Within DFT (PBE), HgZnSeTe [R3m] (-1% uniaxial strain along [0001]) is found to have a lattice parameter a of 4.416 Å, a lattice constant c of 21.25 Å, a crystal density of 6.561 g/cc, an average nearest-neighbor distance of 2.583 Å, a d_min(Hg–first shell) of 2.717 Å and a maximum first-shell Hg–neighbour separation r_max of 2.835 Å.
Within PBE+D3(BJ), BiTaS4 [P-6m2] is found to have a lattice parameter a of 3.458 Å, a lattice constant c of 12.33 Å, a crystal density of 6.736 g/cc and an average nearest-neighbor distance of 2.614 Å.
Within DFT (PBE), bcc Fe [Im-3m] is found to have a lattice parameter a of 2.843 Å, a crystal density of 8.075 g/cc and an average nearest-neighbor distance of 2.462 Å. When Fe (Im-3m) is measured, a = 2.87 Å (298 K) and the density is 7897 kg/m³ (293 K).
triclinic GeN4O2Si2Ti [P1] (uniaxial strain ε = -1% along [010]) was studied in DFT (PBE), where its lattice parameter a equals 5.104 Å, its b lattice parameter equals 5.455 Å, its lattice constant c equals 5.542 Å, its crystal density equals 3.200 g/cc, its average nearest-neighbor distance equals 1.711 Å and its d_min(Ge–first shell) equals 1.783 Å.
Within r2SCAN+D3(BJ), Al2Ga6Te3Se3S2 [Pm] is found to have a lattice parameter a of 6.625 Å, a b lattice parameter of 3.838 Å, a lattice constant c of 16.39 Å, a crystal density of 4.607 g/cc, an average nearest-neighbor distance of 2.453 Å and a lattice parameter β (conventional cell) of 90.90 degrees.
Within PBE+U, BaTmCo4O7 [Cc] is found to have a lattice parameter a of 6.314 Å, a b lattice parameter of 10.89 Å, a lattice constant c of 10.32 Å and a lattice parameter β (conventional cell) of 90.90 degrees.
Within DFT (PBE), tetragonal BiNbO6Sr2 [P4/mmm] (under 20 GPa pressure) is found to have a lattice parameter a of 4.100 Å, a lattice constant c of 8.139 Å, a crystal density of 6.957 g/cc, an average nearest-neighbor distance of 2.159 Å, a d_min(Sr–first shell) of 2.842 Å and a maximum first-shell Sr–neighbour separation r_max of 2.935 Å.
trigonal AlIn2Sb3 [P3m1] (uniaxial strain ε = -2% along [11-20]) was studied in DFT-LDA, where its lattice parameter a equals 4.471 Å, its lattice constant c equals 10.96 Å, its crystal density equals 5.522 g/cc, its average nearest-neighbor distance equals 2.696 Å, its d_min(In–first shell) equals 2.745 Å and its maximum first-shell In–neighbour separation r_max equals 2.783 Å.
monoclinic CoNi3Si4 [Pm] was studied in DFT (PBE), where its lattice parameter a equals 5.226 Å, its b lattice parameter equals 3.233 Å, its lattice constant c equals 5.728 Å, its crystal density equals 5.961 g/cc, its average nearest-neighbor distance equals 2.280 Å and its lattice parameter β (conventional cell) equals 90.17 degrees.
Within DFT (PBEsol), rock-salt YS [Fm-3m] (at 3 GPa) is found to have a lattice parameter a of 5.408 Å, a crystal density of 5.079 g/cc, an average nearest-neighbor distance of 2.704 Å, a d_min(S–first shell) of 2.704 Å, a maximum first-shell S–neighbour separation r_max of 2.704 Å and a relative volume change of -2.695 %. Experimentally, YS (cubic, Fm-3m) at ambient pressure has a = 5.496 Å and a density of 4.95 g/cm³ (theoretical density).
Within rev-vdW-DF2, trigonal PdReSe4 [P3m1] (under 0.5 GPa pressure) is found to have a lattice parameter a of 3.579 Å, a lattice constant c of 11.27 Å, a crystal density of 8.087 g/cc, an average nearest-neighbor distance of 2.525 Å and a mean bond length between the Pd site and its 6 nearest neighbours of 2.500 Å.
TaWRu2 [Pmmm] (at 20 GPa) was studied in DFT (PBEsol), where its lattice parameter a equals 2.815 Å, its b lattice parameter equals 3.593 Å, its lattice constant c equals 5.603 Å, its crystal density equals 16.61 g/cc, its average nearest-neighbor distance equals 2.672 Å and its d_min(Ta–first shell) equals 2.691 Å.
Within DFT (PBEsol), monoclinic CrO2Pd [C2/m] ((001)-plane biaxial strain: +2%) is found to have a lattice parameter a of 4.955 Å, a b lattice parameter of 2.987 Å, a lattice constant c of 6.205 Å, a crystal density of 7.121 g/cc, an average nearest-neighbor distance of 1.970 Å and a d_min(O–first shell) of 1.962 Å.
Rb2GeS3 [C2/m] (+4.5% biaxial strain in the (001) plane) was studied in DFT (PBEsol), where its lattice parameter a equals 14.05 Å, its b lattice parameter equals 7.139 Å, its lattice constant c equals 9.639 Å, its crystal density equals 2.939 g/cc, its average nearest-neighbor distance equals 2.574 Å and its d_min(Ge–first shell) equals 2.174 Å.
trigonal Ge3SnZr4 [P3m1] was studied in DFT (PBEsol), where its lattice parameter a equals 3.569 Å, its lattice constant c equals 15.47 Å, its crystal density equals 6.827 g/cc, its average nearest-neighbor distance equals 2.692 Å, its d_min(Zr–first shell) equals 2.717 Å and its maximum first-shell Zr–neighbour separation r_max equals 3.569 Å.
trigonal NbSe3TeTi [P3m1] ((0001)-plane biaxial strain: +0.75%) was studied in r2SCAN+rVV10, where its lattice parameter a equals 3.562 Å, its lattice constant c equals 12.88 Å, its crystal density equals 5.929 g/cc, its average nearest-neighbor distance equals 2.629 Å, its d_min(Nb–first shell) equals 2.593 Å and its maximum first-shell Nb–neighbour separation r_max equals 2.808 Å.
cubic BLaPd3 [Pm-3m] (under 4 GPa pressure) was studied in DFT (PBE), where its lattice parameter a equals 4.372 Å, its crystal density equals 9.316 g/cc and its average nearest-neighbor distance equals 2.367 Å. Measurements on BLaPd3 (Pm-3m) at ambient pressure find a = 4.229 Å (diffraction).
Within rev-vdW-DF2, hexagonal MoSe4Zr [P-6m2] ((0001)-plane biaxial strain: +2%) is found to have a lattice parameter a of 3.560 Å, a lattice constant c of 12.79 Å, a crystal density of 5.952 g/cc, an average nearest-neighbor distance of 2.643 Å, a d_min(Se–first shell) of 2.602 Å and a maximum first-shell Se–neighbour separation r_max of 2.684 Å.
Tl2MnCoI6 [P-3m1] was studied in DFT (PBE), where its lattice parameter a equals 7.969 Å, its lattice constant c equals 6.793 Å, its crystal density equals 5.707 g/cc and its average nearest-neighbor distance equals 2.958 Å.
Within DFT (PBE), Nb2CN [Imm2] is found to have a lattice parameter a of 3.007 Å, a b lattice parameter of 5.735 Å, a lattice constant c of 5.209 Å, a crystal density of 7.832 g/cc, an average nearest-neighbor distance of 2.233 Å and a d_min(C–first shell) of 2.240 Å.
MnFe2Pt3Ni6 [Pmm2] (+1.2% biaxial strain in the (100) plane) was studied in DFT (PBEsol), where its lattice parameter a equals 3.577 Å, its b lattice parameter equals 3.697 Å, its lattice constant c equals 10.99 Å, its crystal density equals 12.62 g/cc, its average nearest-neighbor distance equals 2.513 Å and its d_min(Fe–first shell) equals 2.434 Å.
Within DFT (PBEsol), rhombohedral Cd2IP [R3m] ((0001)-plane biaxial strain: +1.5%) is found to have a lattice parameter a of 4.405 Å, a lattice constant c of 22.40 Å, a crystal density of 5.065 g/cc, an average nearest-neighbor distance of 2.598 Å, a d_min(P–first shell) of 2.437 Å and a maximum first-shell P–neighbour separation r_max of 2.546 Å.
Within DFT (PBE), tetragonal Au6HfIn6Zr3 [I-42m] ((001)-plane biaxial strain: -2.4%) is found to have a lattice parameter a of 5.946 Å, a lattice constant c of 18.18 Å, a crystal density of 12.00 g/cc, an average nearest-neighbor distance of 2.968 Å, a d_min(In–first shell) of 2.962 Å and a maximum first-shell In–neighbour separation r_max of 3.134 Å.
Ba2Ge [Pnma] (+2% uniaxial strain along [100]) was studied in DFT (PBE), where its lattice parameter a equals 8.743 Å, its b lattice parameter equals 5.440 Å, its lattice constant c equals 10.15 Å, its crystal density equals 4.780 g/cc, its average nearest-neighbor distance equals 3.360 Å and its d_min(Ba–first shell) equals 3.341 Å. Experiment gives Ba2Ge (Pnma) a = 8.38, b = 5.48, c = 10.04 Å (diffraction, on the paper's own axes).